- InGaAlAs3, thin film exposing the (010) face, ~10 Å thick ({100} of the parent tetragonal lattice), outermost As replaced by Sb: HSE06@PBE computed band gap 0.86 eV
- ZrGeTe (space group P4/nmm), (100) facet, thickness t = 11.6 Å: LDA (remark: doubtful: it includes the strain energy of another functional's geometry) surface energy 1.43 J/m²
- VNi2, thin film exposing the (001) face, around 8 angstroms thick, outermost nickel swapped out for silver: PBEsol density of states within about 0.2 eV of the Fermi level 0.861 states/eV per atom
- In3Se2S (space group Cm), sheet, 2 layers: HSE06@PBE computed smallest direct gap 1.818 eV
- In3GaSe3S (space group P3m1), substitutional cadmium impurity at the indium site (Cd_In) (next to 1 In and 3 S), doped with 8.33% cadmium: PBE+D3 (remark: doubtful) net spin moment of the cell 0.001 μB, largest spin moment on one atom 0.000 μB
- ordered Hf0.5Zr0.5S2 (space group I-4m2), (100) facet, thickness t = 5.1 Å: HSE06@PBE computed band gap 2.41 eV
- TiWCP (space group R3m), (11-20) surface, 9.4 Å film: PBE density of states within about 0.2 eV of the Fermi level 0.628 states/eV per atom
- MgCdS2 (space group P3m1), (11-20) surface, 8.2 Å film: PW91 (remark: doubtful: it includes the strain energy of another functional's geometry) surface energy 0.42 J/m²
- Mg2Zn2S3Se (space group P3m1): r2SCAN energy of formation -1.28 eV per atom
- B2NAs (space group P-4m2), neutral antisite arsenic on the nitrogen sublattice (As_N), 32 atoms per supercell, pure elements as reference: r2SCAN+rVV10 (remark: doubtful: it includes the strain energy of another functional's geometry) defect formation energy 0.14 eV
- Hf3S4Se2, two-dimensional structure: PBEsol ionization potential 5.81 eV
- Si12CN15 (space group P-6): PBEsol largest spin moment on one atom 0.349 μB
- BeSnAs2 (space group R3m), (11-20) surface, 8.0 Å film: PBE electron affinity 4.51 eV
- ilmenite cadmium metastannate (space group R-3), (0001) facet, thickness t = 20.0 Å: PBEsol electron affinity 5.05 eV
- ordered Zr0.5Ti0.5Si (space group Pmc21): PET-OMat-S (machine-learned potential) (remark: without LO-TO splitting) top optical phonon 416 cm⁻¹
- ordered W0.5Mo0.5Se2 (space group Pmmn), two-dimensional structure, layer number N = 1: PBEsol computed band gap 1.51 eV [observed: W0.5Mo0.5Se2 (monolayer, P63/mmc): optical gap 1.65 eV (monolayer, 12 K, photoluminescence)]